NaLiGe2Ta2O10 in C2, at 2 GPa
functional: HSE06@PBE
calculated E_g: 5.35 eV

RuCoNi2Si8 in R3m, +2.25% shear strain between [1-100] and [0001]
functional: r²SCAN
density of states within about 0.4 eV of the Fermi energy: 0.245 states/eV per atom
strain energy per atom: 1.286 meV atom⁻¹
shear stress σ_s: 1.409 GPa

gallium arsenide (GaAs) in P6_3/mmc, at 8 GPa
functional: PBE+D3(BJ)
cell volume per atom: 17.4 Å^3/atom
measured: GaAs (F-43m) at ambient pressure: volume 22.59 Å³/atom (diffraction)

Al3AsSb2 in P3m1
functional: PBEsol
calculated E_g: 0.39 eV

3R-molybdenum disulfide in R3m, +2.4% uniaxial strain along [11-20]
functional: non-SCC DFTB+LJ (tight binding)
remark: doubtful
electron band mass: 0.85 m_0
measured: MoS2 (P63/mmc): electron mass 0.85 m_e (approximate, electron-doped surface layer, density of order 1e13 cm-2, ARPES)

Rb3CrBr6 in I4/mmm, at 4 GPa
functional: MACE-MPA-0 (machine-learned potential)
cell volume per atom: 35.1 Å^3/atom

O3-sodium cobalt oxide in R-3m
functional: PBE
calculated E_g: 0.97 eV

Sr3Fe2O5 in Immm
functional: r²SCAN
net magnetic moment μ: 0.67 Bohr magnetons per atom

VMoS2Te2 in P3m1
functional: LDA
net magnetic moment μ: 0.11 Bohr magnetons per atom

α-ferric oxide, +4.5% biaxial strain in the (0001) plane, other dimensions held
functional: r²SCAN
mean nearest-neighbour (NN) spacing: 1.969 Å
distance from oxygen to the closest atom in its first coordination shell: 1.969 Å
maximum distance from O to its first-shell neighbors: 1.969 Å

LaYTa2S8 in Cm
functional: PET-OMat-S (machine-learned potential)
cell volume per atom: 23.9 Å^3/atom

Ta2Ru2Ni3Si8 in R3m
functional: PBEsol
ΔH_f: -0.35 eV per atom

WSSe in P-6m2, at 4.5 GPa
functional: PBE+D3(BJ)
remark: without LO-TO splitting
maximum zone-center phonon frequency (no LO-TO splitting): 441 cm-1
measured: WSSe (Janus 2H-type monolayer, P3m1): highest zone-centre phonon 420 cm⁻¹ (monolayer, 298 K, Raman)

ScB2As3 in Cmc2_1, at 16 GPa
functional: PBE
cell volume per atom: 14.8 Å^3/atom

NaBiF2Br2 in P4mm, +2% biaxial strain in the (001) plane
functional: PBE
cell volume per atom: 20.5 Å^3/atom

CoAl2O4 in Fd-3m
functional: PBEsol
remark: not the ground state
lowest zone-centre optic mode frequency (negative when imaginary): 195.4 cm-1